B1 calcium selenide by HSE06 -> calculated least direct gap 4.01 eV; vs experiment: smallest direct gap 4.9 eV (at an unstated temperature)
MgZr4C2N3 [P3m1] by r2SCAN -> calculated band gap 0.0 eV
Ti3Ge3Sb2S [P2_1/m] by r2SCAN -> calculated band gap 0.0 eV
GaIn3As3Sb system at a strain level of −1.2 percent by PBEsol -> energy above the binaries 36.0 meV per atom
strontium thioaluminate [I-42d] by an estimate of Eu²⁺'s light (r2SCAN+U ΔSCF and a learned potential's force constants, scaled to measurement) -> estimated energy of Eu²⁺'s 5d-4f emission 2.49 eV
ZnGaON [P3m1] by HSE06 -> energy of formation -1.1 eV/atom
Ca–P in 8 nm of Al2Ga18In16N36 by drift-diffusion with HSE06 capture coefficients and radiative matrix elements -> log10 of the internal quantum efficiency at 10 A/cm² 1.71 %
Mo(100)|CaO|MnO at +1% strain by r2SCAN -> work function 3.13 eV, ordering energy 22.1 meV, film's stress -2.21 N/m, work of separation 1.93 J/m²
Li2PbO3 [C2/c] by HSE06+D3 -> volume 10 Å³/atom
1T-Gd2CBr2 by r2SCAN+rVV10 -> volume 24 Å³/atom
SrIr2Al2 [I4/mmm], spin polarisation off by r2SCAN -> energy of formation -0.7 eV/atom
Si: silicon with 3 B added and 4 Si removed, in charge state −1, structure fa67a6 by PBEsol -> energy from the start -0.93 eV
ZnSnP14 [Pnma] by r2SCAN -> net moment 0.0 μB/atom
MgMo6S8 [P-1] by r2SCAN -> density 4.87 g/cm³, cohesive energy 4.83 eV/atom, states at Fermi level 0.178 per eV per atom
ThCu2 [P6/mmm] by r2SCAN -> energy of formation -0.2 eV/atom
beta-copper(I) azide by r2SCAN+rVV10 -> energy of formation 0.5 eV/atom; vs experiment: CuN3 (I41/a): formation enthalpy 279.07 kJ/mol
BaNb2O6 [Pbam] by r2SCAN+rVV10 -> volume 14 Å³/atom; vs experiment: BaNb2O6 (P21/c): volume 13.86 Å³/atom (diffraction)
+0.52%-strained Si with Ga concentration 3×10¹³ cm⁻³ by effective-mass theory with HSE06 parameters -> rms radius 2.48 nm
SrLaBrF4 [R3m] by r2SCAN+D3 -> density 5.14 g/cm³, energy above competing phases 48 meV/atom
cubic iron(II) disulfide by HSE06 -> calculated band gap 2.2 eV
TlInF6 [R-3] by r2SCAN+rVV10, averaged at 300 K -> mean hole mass 3.34 mₑ
LiAl3O(BO4)(BO3) [P2_1/m] by r2SCAN -> energy above competing phases 30 meV/atom
−0.2% strained Cu3Pt/Re(0001) surface at 190 °C by RPBE -> lowest exchange energy with the second layer 0.43 eV
Ni9S8 [Fm-3m] by r2SCAN+rVV10 -> energy of formation -0.5 eV/atom